At the LDA level, a neutral hydrogen interstitial (Hᵢ) in CuZrBr₆ (space group C2) (32-atom cell, from the pure elements) (remark: doubtful: it includes the strain energy of another functional's geometry) shows a formation energy of -0.68 eV.

According to LDA, Hf₂Zr₄AgAu (space group P4/mmm) has a density of states within about 0.4 eV of the Fermi level of 0.869 states/eV per atom.

At the TASK level, Ti substituting for Y in YAlO3 (space group R-3c) (1 in 8) shows a net spin moment of the cell of 1 μB and a largest spin moment on one atom of 0.981 μB.

At the HSE06 level, iron at the copper position (Fe_Cu) (site 2 of 2) in Ni₂Ag₂Cu₂Al₉ (space group P3m1) (1 in 6) shows a density of states within about 0.4 eV of the Fermi level of 0.171 states/eV per atom.

At the MACE-MPA-0 (machine-learned potential) level, ordered Hf₀.₅Zr₀.₂₅Ti₀.₂₅Si₂ (space group C222) shows a bulk modulus of 143 GPa.

According to HSE06, Cd substituting for In (site 2 of 4) in In3GaAs4 (space group Amm2) (1 in 12) has a theoretical widest gap near the Fermi level of 0.347 eV and a theoretical gap between filled and empty levels of 0.000 eV. Measurements on undoped In0.75Ga0.25As (alloy, F-43m) find a band gap of 0.57 eV (12 K, band-to-band photoluminescence peak).

At the PBEsol level, Ca2La2AlGaS8 (space group Pm) shows an electron effective mass of 0.52 m_e.

According to HISS+SOC, the Pb₂PdCl₆(001) surface (space group P2₁/c) (8.1 Å film) has an ionization potential of 8.08 eV.

At the LDA level, a neutral vacant bromine site (Va_Br) in a sheet of AgBrCl (36-atom cell) shows a density of states within about 0.4 eV of the Fermi level of 0.791 states/eV per atom.

At the r²SCAN+D3(BJ) level, ordered Cs₀.₂₅Rb₀.₂₅Li₀.₅Br (space group Amm2) shows a theoretical widest gap near the Fermi level of 5.055 eV and a theoretical gap between filled and empty levels of 5.055 eV.

At the PET-OMat-S (machine-learned potential) level, ordered HfZr₀.₅Ti₁.₅In (space group Fmmm) shows a volume of 20.1 Å³/atom.

At the r²SCAN level, tin at the arsenic position (Sn_As) in SrRh₆GeAs₃ (space group P6̄m2) (1 in 9) shows a density of states within about 0.4 eV of the Fermi level of 0.442 states/eV per atom.

At the HSE06 level, beryllium at the magnesium position (Be_Mg) in Mg₂CdS₂Se (space group Cmc2₁) (1 in 12) shows a substitution energy of 1.27 eV.

According to PBEsol, gold at the palladium position (Au_Pd) in Ba₄PdAg₃ (space group Pmm2) (1 in 4) has a substitution energy of -0.38 eV.

At the HSE03 level, CoPd₃Ni₄ (space group C2/m) shows a largest spin moment on one atom of 2.332 μB.

According to PBEsol, palladium at the tin position (Pd_Sn) in rutile SnO₂ (space group P4₂/mnm) (1 in 8) has a substitution energy of 4.29 eV.

At the HSE12s level, the BaSn₂Te₃(010) surface (space group P1̄) (14.0 Å film) shows an electron affinity of 4.45 eV.

At the MS1 level, HfZrTiNi (space group I4/mmm) (remark: doubtful: it includes the strain energy of another functional's geometry) shows an energy of mixing from Hf2TiNi and Zr2TiNi in the P4/mmm structure of 2.361 meV/atom.

At the BEEF-vdW level, ScNi₂Si (space group P6₃/mmc) shows a density of states within about 0.4 eV of the Fermi level of 0.534 states/eV per atom.

According to mTASK, neutral tantalum on the tungsten site (Ta_W) in ordered TaW₀.₅Mo₀.₅C₂ (space group P3m1) (32-atom cell) has a density of states within about 0.4 eV of the Fermi level of 0.470 states/eV per atom.

According to PBEsol, Rb₂In₂As₂O (space group C2/m) has a volume of 27.1 Å³/atom.

At the HSEsol level, platinum at the palladium position (Pt_Pd) in VPd₂Ag (space group P4/mmm) (1 in 16) shows a density of states within about 0.4 eV of the Fermi level of 0.605 states/eV per atom.

According to r²SCAN, scandium at the nickel position (Sc_Ni) in 2H-BaNiO₃ (space group P6₃/mmc) (1 in 6) has a net spin moment of the cell of 1 μB and a largest spin moment on one atom of 0.089 μB.

At the r²SCAN+rVV10 level, the Pd₂Al(110) surface (space group I4/mmm) (14.5 Å film) shows a theoretical band gap of 0.00 eV.